Computed values

* Pd4Au3Sn (I4/mmm), (100) surface, 8.4 Å film: r2SCAN+D3(BJ) computed electronic band gap 0.00 eV
* Mo2WNi3P3 (Amm2): BEEF-vdW heat of formation -0.48 eV/atom
* TaRuCoZn (F4̄3m), neutral antisite Ta on the Co sublattice, 32 atoms per supercell, pure elements as reference: MACE-MPA-0 (machine-learned potential) ΔEf 1.83 eV
* Rb₂Sc₂Bi₂Se (I4/mmm): r2SCAN a-axis length 5.115 angstrom, lattice constant c 18.76 angstrom
* SrPdGa₂ (R3̄m): LDA (remark: doubtful: it includes the strain energy of another functional's geometry) heat of formation -0.60 eV/atom
* CsCl₂ (C2/m), (010) surface plane, film thickness 9.4 Å: HSE03 IP 6.50 eV
* YLu₃S₃O₄ (Amm2): r2SCAN density 7.210 g/cm^3, mean nearest-neighbour (NN) spacing 2.247 angstrom, a-axis length 8.059 angstrom, lattice parameter b 3.709 angstrom, lattice constant c 11.93 angstrom, average distance between Y and its 4 nearest neighbours 2.215 angstrom
* CdSnO3 (P21/m): PBEsol computed largest energy gap near the Fermi level 0.835 eV, computed highest occupied to lowest unoccupied eigenvalue gap 0.835 eV [observed: CdSnO3 (Pnma): band gap 3.0 eV (powder)]
* Ti₄CoAg (P4/mmm), (110) surface plane, film thickness 8.3 Å: r2SCAN vacuum work function 3.85 eV
* cupric selenate (C2/c), Te on the Se site, substituted fraction x = 1/6: PBEsol+DMFT largest long-lived d-shell local moment in the paramagnetic state 0.856 μB, largest instantaneous d-shell moment m_inst 0.940 μB
* TaW₂Mo₈ (C2/m), (100) surface plane, film thickness 11.2 Å: HSE06 DOS within ~0.2 eV of EF 0.518 states/eV per atom
* TbCoC (P4₂/mmc): HSE12s DOS within ~0.4 eV of EF 0.250 states/eV per atom, spin polarization around the Fermi energy -24.00 %, maximum site-projected spin moment 5.977 μB
* HfMoPt₄Si₆ (Pm), neutral vacancy on the Pt sublattice (site 1 of 4), 24 atoms per supercell, pure elements as reference: HSE06 (remark: doubtful: it includes the strain energy of another functional's geometry) ΔEf 3.26 eV
* PtIn₅ (P2₁/m), (100) surface plane, film thickness 8.3 Å: r2SCAN+SOC DOS within ~0.4 eV of EF 0.458 states/eV per atom
* MnNi₂Al₄ (R3̄m): PBEsol+DMFT largest long-lived d-shell local moment in the paramagnetic state 2.275 μB, largest instantaneous d-shell moment m_inst 2.755 μB
* Pt₂CoNiGa₂ (P1̄): PBEsol+DMFT computed electronic band gap 0.00 eV
* Au5Cu (P4/mmm): OFR2 DOS within ~0.2 eV of EF 0.272 states/eV per atom
* GdCd₂ (P6/mmm), (112̄0) surface plane, film thickness 4.9 Å: LDA+U+SOC computed electronic band gap 0.00 eV
* MgPd₃O₆ (Cmmm), neutral vacancy on the Mg sublattice, 40 atoms/cell: r2SCAN+rVV10 cell spin magnetic moment 2 μB, maximum site-projected spin moment 0.255 μB
* MgZn2SSe2 (I-4m2), (100) surface, 4.0 Å film: HSE03 computed Eg^dir 3.428 eV
* Zr₂FeSi₂ (P4/mbm), (100) surface plane, film thickness 12.3 Å: optB88-vdW vacuum work function 3.61 eV
* Be₂Cd₂Zn₃S₇ (Cm), neutral antisite Zn on the Be sublattice (site 1 of 2), 42 atoms per supercell, pure elements as reference: r2SCAN ΔEf 0.27 eV
* ZrTiSn (P4/nmm), (101) surface plane, film thickness 10.6 Å: PBEsol DOS within ~0.2 eV of EF 1.281 states/eV per atom
* Ru₅Rh (Cm), (010) surface plane, film thickness 8.1 Å: PBEsol surface energy σ 3.75 J m-2